Calculated properties

| Formula | Space group | Case | observed | Method | Remark | Result |
|---|---|---|---|---|---|---|
| Zn2CdMg2Te5 | #160 | - | - | PET-OMat-S (machine-learned potential) | - | cell volume per atom 32.9 Å3/atom |
| CsRbMg2P2 | P4mm | - | - | PBEsol | - | cell volume per atom 27.3 Å3/atom |
| Cu2BeI4 | #121 | - | - | GFN1-xTB (tight binding) | - | me* 0.17 mₑ |
| W2VS4 | #12 | - | - | r2SCAN+D3(BJ) | - | DOS within ~0.2 eV of EF 0.295 states/eV per atom; spin polarisation in the vicinity of the Fermi level 15.18 %; largest on-site spin moment 2.283 Bohr magnetons |
| Pd3Pt | #65 | - | - | PBEsol | without LO-TO splitting | maximum zone-center phonon frequency (no LO-TO splitting) 236 cm^-1 |
| SrCdIn2Ge | I4mm | - | - | HSE06 | - | DOS within ~0.2 eV of EF 0.229 states/eV per atom |
| NaIn2GaCl4 | P2/m | - | - | PBEsol | - | bulk modulus 24 GPa |
| Co4Fe3Ge | #123 | - | - | PET-OMat-S (machine-learned potential) | - | shear modulus (VRH average) 72.52 GPa; VRH-averaged elastic modulus E 189.3 GPa; C11 293.4 GPa; C12 51.38 GPa; C13 139.7 GPa; C33 209.6 GPa |
| PtAgCu | I4mm | - | - | LDA | doubtful | mean Fermi speed 7.714 10⁵ m/s |
| Zn4HgCdTe6 | #156 | - | - | PET-OMat-S+D3(BJ) (machine-learned potential) | - | enthalpy of formation -0.31 eV/atom |
| Bi3Sb3WO12 | #146 | - | - | r2SCAN | - | direction-averaged optical dielectric constant 5.362; polarization-averaged long-wavelength refractive index 2.316; birefringence Δn (ne − no) 0.089 |
| SiCl3 | #148 | at 8 GPa | - | PET-OMAD-S+D3(BJ) (machine-learned potential) | - | lowest zone-center optical phonon frequency (negative if imaginary) 71.97 cm^-1 |
| Sn2AuNi3 | #191 | keeping the Ni3InSn2 lattice | - | N12 | - | DOS within ~0.2 eV of EF 0.563 states/eV per atom; largest on-site spin moment 0.000 Bohr magnetons |
| L10 FePt | P4/mmm | - | net moment = 1.7 μB/atom | AM05 | - | magnetic moment 1.61 μB/atom |
| CaVMnP2 | I-4m2 | - | - | MACE-MPA-0 (machine-learned potential) | doubtful: it relaxed to a cell whose proportions differ from the given one's by over 8% | bulk modulus 53 GPa |
| Ta2Pd | P4/nmm | - | - | EAM (force field) | - | bulk modulus 176 GPa |